LiO3 (Imm2): theory against experiment

Volume: calculated: r2SCAN 9.71 Å³/atom; BLYP 10.3 Å³/atom; MS0 9.359 Å³/atom; LDA 8.661 Å³/atom; vdW-DF-cx 9.481 Å³/atom; PET-MAD-S 1.6 (machine-learned potential) 9.375 Å³/atom; PBEsol 9.367 Å³/atom; HSE06 9.482 Å³/atom; SCAN+rVV10 9.039 Å³/atom; r²SCAN+rVV10 9.45 Å³/atom | measured: 9.78 Å³/atom (diffraction)